Simulation summary

Pd3ThSe4 (No. 223); r²SCAN; average volume per atom: 21.8 Å³/atom
Li2Ca8O9 (No. 166); r²SCAN; average volume per atom: 12.9 Å³/atom
lanthanum orthotantalate (No. 15); r²SCAN; average volume per atom: 13.8 Å³/atom; vs measured: LaTaO4 (Cmc21): volume 13.70 Å³/atom (diffraction)
VTcTe (No. 216); r²SCAN+rVV10; average volume per atom: 18.3 Å³/atom